Simulation summary

Within r2SCAN+rVV10 shifted to the HSE06 gap, C14H15Cl2NS (space group P-1) is found to have a RI (long-wavelength limit) of 1.77, an electronic contribution to the dielectric constant of 3.13, a refractive index at a wavelength of 589 nm of 1.81, a Δn(λ → ∞) of 0.219, an optical anisotropy Δn (589 nm) of 0.243 and a V-number of 28.
monoclinic MnAgH2Cl8 (space group C2/m) was studied in r2SCAN+U+rVV10 shifted to the HSE06 gap, where its RI (long-wavelength limit) equals 2.38, its electronic contribution to the dielectric constant equals 5.67, its refractive index at a wavelength of 589 nm equals 1.73, its Δn(λ → ∞) equals 0.846, its optical anisotropy Δn (589 nm) equals 1.522 and its threshold energy for direct absorption of 1 per micrometer equals 1.60 eV.
CsPaV2O7 (space group P4/mmm) was studied in r2SCAN shifted to the HSE06 gap, where its RI (long-wavelength limit) equals 2.25, its electronic contribution to the dielectric constant equals 5.07, its refractive index at a wavelength of 589 nm equals 2.45, its Δn(λ → ∞) equals 0.077, its optical anisotropy Δn (589 nm) equals 0.027 and its threshold energy for direct absorption of 1 per micrometer equals 2.48 eV.
NaLa(NH2)4 (space group Cc) was studied in r2SCAN shifted to the HSE06 gap, where its RI (long-wavelength limit) equals 1.70, its electronic contribution to the dielectric constant equals 2.88, its refractive index at a wavelength of 589 nm equals 1.73, its Δn(λ → ∞) equals 0.022, its optical anisotropy Δn (589 nm) equals 0.028 and its V-number equals 32.
monoclinic C13H13NO3 (space group P2_1) was studied in r2SCAN+rVV10 shifted to the HSE06 gap, where its RI (long-wavelength limit) equals 1.73, its electronic contribution to the dielectric constant equals 2.98, its refractive index at a wavelength of 589 nm equals 1.76, its Δn(λ → ∞) equals 0.231, its optical anisotropy Δn (589 nm) equals 0.257 and its V-number equals 27.
Within r2SCAN+rVV10 shifted to the HSE06 gap, Sr2Mg2As3 (space group C2/m) is found to have a RI (long-wavelength limit) of 2.86, an electronic contribution to the dielectric constant of 8.21, a refractive index at a wavelength of 589 nm of 3.34, a Δn(λ → ∞) of 0.210, an optical anisotropy Δn (589 nm) of 0.530 and a threshold energy for direct absorption of 1 per micrometer of 1.51 eV.
orthorhombic Rh2Ga4In12O15 (space group Pmn2_1) was studied in r2SCAN shifted to the HSE06 gap, where its RI (long-wavelength limit) equals 2.57, its electronic contribution to the dielectric constant equals 6.58, its refractive index at a wavelength of 589 nm equals 2.91, its Δn(λ → ∞) equals 0.171, its optical anisotropy Δn (589 nm) equals 0.338 and its threshold energy for direct absorption of 1 per micrometer equals 2.60 eV.
monoclinic ZnNaRbBr4 (space group P2_1/m) was studied in r2SCAN+rVV10 shifted to the HSE06 gap, where its RI (long-wavelength limit) equals 1.74, its electronic contribution to the dielectric constant equals 3.02, its refractive index at a wavelength of 589 nm equals 1.77, its Δn(λ → ∞) equals 0.012, its optical anisotropy Δn (589 nm) equals 0.012 and its V-number equals 34.
RhSbTe (space group Pca21) was studied in r2SCAN shifted to the HSE06 gap, where its RI (long-wavelength limit) equals 4.56, its electronic contribution to the dielectric constant equals 20.8, its refractive index at a wavelength of 589 nm equals 5.72, its Δn(λ → ∞) equals 0.022, its optical anisotropy Δn (589 nm) equals 0.151 and its threshold energy for direct absorption of 1 per micrometer equals 0.99 eV.
Within r2SCAN shifted to the HSE06 gap, tetragonal AuK2H5 (space group I4mm) is found to have a RI (long-wavelength limit) of 1.82, an electronic contribution to the dielectric constant of 3.32, a refractive index at a wavelength of 589 nm of 1.94, a Δn(λ → ∞) of 0.128, an optical anisotropy Δn (589 nm) of 0.242 and a threshold energy for direct absorption of 1 per micrometer of 2.60 eV.
Within r2SCAN shifted to the HSE06 gap, 84R-SiC is found to have a RI (long-wavelength limit) of 2.50, an electronic contribution to the dielectric constant of 6.24, a refractive index at a wavelength of 589 nm of 2.57, a Δn(λ → ∞) of 0.035, an optical anisotropy Δn (589 nm) of 0.042 and a V-number of 31. As measured, SiC (3C, F-43m) has an electronic permittivity of 6.52 (300 K). As measured, SiC (6-layer polytype, P63mc) has a size of the birefringence of 0.043 (at 589 nm, Thibault's sodium-light value). As measured, SiC (wurtzite, P63mc) has a refractive index of 2.648 (at 589.5 nm).
FrNaAg2Po2 (space group P-3m1) was studied in r2SCAN+rVV10 shifted to the HSE06 gap, where its RI (long-wavelength limit) equals 3.11, its electronic contribution to the dielectric constant equals 9.64, its refractive index at a wavelength of 589 nm equals 2.92, its Δn(λ → ∞) equals 0.496, its optical anisotropy Δn (589 nm) equals 0.001 and its threshold energy for direct absorption of 1 per micrometer equals 0.50 eV.
Within r2SCAN shifted to the HSE06 gap with spin–orbit coupling, rhombohedral Bi2TeS2 (space group R3m) is found to have a RI (long-wavelength limit) of 4.56, an electronic contribution to the dielectric constant of 20.8, a refractive index at a wavelength of 589 nm of 4.99, a Δn(λ → ∞) of 0.729, an optical anisotropy Δn (589 nm) of 0.002 and a threshold energy for direct absorption of 1 per micrometer of 0.47 eV.
hexagonal PdK2O3 (space group P6_3/mcm) was studied in r2SCAN shifted to the HSE06 gap, where its RI (long-wavelength limit) equals 2.16, its electronic contribution to the dielectric constant equals 4.66, its refractive index at a wavelength of 589 nm equals 2.26, its Δn(λ → ∞) equals 0.371, its optical anisotropy Δn (589 nm) equals 0.425 and its V-number equals 15.
Within r2SCAN shifted to the HSE06 gap, monoclinic Ga2Ca3Ge4O14 (space group C2) is found to have a RI (long-wavelength limit) of 1.78, an electronic contribution to the dielectric constant of 3.17, a refractive index at a wavelength of 589 nm of 1.80, a Δn(λ → ∞) of 0.044, an optical anisotropy Δn (589 nm) of 0.045 and a V-number of 50. Measurements on Ga2Ca3Ge4O14 (P321) find a refractive index of 1.7996 (at 589 nm, middle principal value).
Within r2SCAN shifted to the HSE06 gap, rhombohedral WAc6O12 (space group R-3) is found to have a RI (long-wavelength limit) of 2.01, an electronic contribution to the dielectric constant of 4.04, a refractive index at a wavelength of 589 nm of 2.06, a Δn(λ → ∞) of 0.035, an optical anisotropy Δn (589 nm) of 0.039 and a V-number of 31.
Within r2SCAN shifted to the HSE06 gap, orthorhombic Nb2BaXe5F22 (space group Fmmm) is found to have a RI (long-wavelength limit) of 1.60, an electronic contribution to the dielectric constant of 2.57, a refractive index at a wavelength of 589 nm of 1.62, a Δn(λ → ∞) of 0.199, an optical anisotropy Δn (589 nm) of 0.215 and a V-number of 39.
Within r2SCAN shifted to the HSE06 gap, triclinic K2ZnCr4O14·2H2O (space group P-1) is found to have a RI (long-wavelength limit) of 1.93, an electronic contribution to the dielectric constant of 3.71, a refractive index at a wavelength of 589 nm of 2.00, a Δn(λ → ∞) of 0.108, an optical anisotropy Δn (589 nm) of 0.118 and a V-number of 18.
orthorhombic IrNa3H6 (space group Pnma) was studied in r2SCAN shifted to the HSE06 gap, where its RI (long-wavelength limit) equals 1.80, its electronic contribution to the dielectric constant equals 3.23, its refractive index at a wavelength of 589 nm equals 1.84, its Δn(λ → ∞) equals 0.019, its optical anisotropy Δn (589 nm) equals 0.023 and its V-number equals 29.
Within r2SCAN shifted to the HSE06 gap, trigonal Cd2FeBaH8 (space group P-3m1) is found to have a RI (long-wavelength limit) of 2.17, an electronic contribution to the dielectric constant of 4.72, a refractive index at a wavelength of 589 nm of 2.25, a Δn(λ → ∞) of 0.002, an optical anisotropy Δn (589 nm) of 0.008 and a V-number of 20.
Within r2SCAN+rVV10 shifted to the HSE06 gap, triclinic C18H12N2O4 (space group P-1) is found to have a RI (long-wavelength limit) of 1.76, an electronic contribution to the dielectric constant of 3.08, a refractive index at a wavelength of 589 nm of 1.80, a Δn(λ → ∞) of 0.330, an optical anisotropy Δn (589 nm) of 0.375 and a V-number of 23.
Sc3BSe6 (space group Cmc21) was studied in r2SCAN shifted to the HSE06 gap, where its RI (long-wavelength limit) equals 2.88, its electronic contribution to the dielectric constant equals 8.31, its refractive index at a wavelength of 589 nm equals 3.33, its Δn(λ → ∞) equals 0.086, its optical anisotropy Δn (589 nm) equals 0.254 and its threshold energy for direct absorption of 1 per micrometer equals 2.12 eV.
monoclinic CrPSe3S (space group C2/m) was studied in r2SCAN+rVV10 shifted to the HSE06 gap, where its RI (long-wavelength limit) equals 2.91, its electronic contribution to the dielectric constant equals 8.45, its refractive index at a wavelength of 589 nm equals 3.66, its Δn(λ → ∞) equals 0.451, its optical anisotropy Δn (589 nm) equals 1.180 and its threshold energy for direct absorption of 1 per micrometer equals 1.88 eV.
monoclinic OsNd2NaO6 (space group P2_1/c) was studied in r2SCAN shifted to the HSE06 gap, where its RI (long-wavelength limit) equals 2.13, its electronic contribution to the dielectric constant equals 4.55, its refractive index at a wavelength of 589 nm equals 2.22, its Δn(λ → ∞) equals 0.051, its optical anisotropy Δn (589 nm) equals 0.052 and its V-number equals 13.
Within r2SCAN+U shifted to the HSE06 gap, FeV4O12 (space group P1) is found to have a RI (long-wavelength limit) of 2.12, an electronic contribution to the dielectric constant of 4.52, a refractive index at a wavelength of 589 nm of 2.23, a Δn(λ → ∞) of 0.179, an optical anisotropy Δn (589 nm) of 0.231 and a threshold energy for direct absorption of 1 per micrometer of 2.85 eV.
tetragonal CuCs2Cl5 (space group I4mm) was studied in r2SCAN+rVV10 shifted to the HSE06 gap, where its RI (long-wavelength limit) equals 2.36, its electronic contribution to the dielectric constant equals 5.57, its refractive index at a wavelength of 589 nm equals 1.03, its Δn(λ → ∞) equals 0.520, its optical anisotropy Δn (589 nm) equals 0.411 and its threshold energy for direct absorption of 1 per micrometer equals 1.34 eV.
trigonal CoSrIO6 (space group P312) was studied in r2SCAN shifted to the HSE06 gap, where its RI (long-wavelength limit) equals 1.92, its electronic contribution to the dielectric constant equals 3.67, its refractive index at a wavelength of 589 nm equals 1.96, its Δn(λ → ∞) equals 0.138, its optical anisotropy Δn (589 nm) equals 0.158 and its V-number equals 32.
Within r2SCAN shifted to the HSE06 gap, cubic Cs2LiMnC6N6 (space group Fm-3m) is found to have a RI (long-wavelength limit) of 1.66, an electronic contribution to the dielectric constant of 2.75, a refractive index at a wavelength of 589 nm of 1.68, a threshold energy for direct absorption of 1 per micrometer of 4.77 eV, a calculated absorption onset relative to the band gap of 2.24 eV and a threshold energy for direct absorption of 10 per micrometer of 4.81 eV.
Within r2SCAN shifted to the HSE06 gap, triclinic NpK4O5 (space group P-1) is found to have a RI (long-wavelength limit) of 1.77, an electronic contribution to the dielectric constant of 3.13, a refractive index at a wavelength of 589 nm of 1.80, a Δn(λ → ∞) of 0.058, an optical anisotropy Δn (589 nm) of 0.058 and a V-number of 32.
stannite Cu2ZnGeS4 (space group I-42m) was studied in r2SCAN shifted to the HSE06 gap, where its RI (long-wavelength limit) equals 2.67, its electronic contribution to the dielectric constant equals 7.14, its refractive index at a wavelength of 589 nm equals 2.99, its Δn(λ → ∞) equals 0.129, its optical anisotropy Δn (589 nm) equals 0.339 and its threshold energy for direct absorption of 1 per micrometer equals 1.68 eV. As measured, Cu2ZnGeS4 (I-4) has a refractive index of 2.65 (at 886 nm, variable-angle spectroscopic ellipsometry). As measured, Cu2ZnGeS4 (phase not stated) has an electronic permittivity of 6.3 (Sellmeier extrapolation to infinite wavelength, spectroscopic ellipsometry).
rhombohedral NpCe3O8 (space group R-3m) was studied in r2SCAN shifted to the HSE06 gap, where its RI (long-wavelength limit) equals 2.44, its electronic contribution to the dielectric constant equals 5.93, its refractive index at a wavelength of 589 nm equals 2.85, its Δn(λ → ∞) equals 0.121, its optical anisotropy Δn (589 nm) equals 0.698 and its threshold energy for direct absorption of 1 per micrometer equals 1.91 eV.
Within r2SCAN shifted to the HSE06 gap, rhombohedral TcZnF6 (space group R-3) is found to have a RI (long-wavelength limit) of 1.62, an electronic contribution to the dielectric constant of 2.61, a refractive index at a wavelength of 589 nm of 1.63, a Δn(λ → ∞) of 0.011, an optical anisotropy Δn (589 nm) of 0.012 and a V-number of 48.